Simulation summary

Calculations on Ge₂ZrTiO₆ (P4/mmm) with GGA-PBEsol yield a volume of 12.6 Å³ per atom.
Calculations on InAs (Pa-3) with PET-OMat-S+D3(BJ) (machine-learned potential) yield a volume of 25.8 Å³ per atom. Measurements on InAs (F-43m) find a volume of 27.79 Å³/atom (diffraction).
With PBE0, we obtain for AlSc₂N₃ (Immm) a theoretical smallest direct gap of 3.631 eV.
Calculations on fluorite PrO2 (Fm-3m) (at 4 GPa) with r2SCAN meta-GGA yield a net moment of 0.33 μB per atom.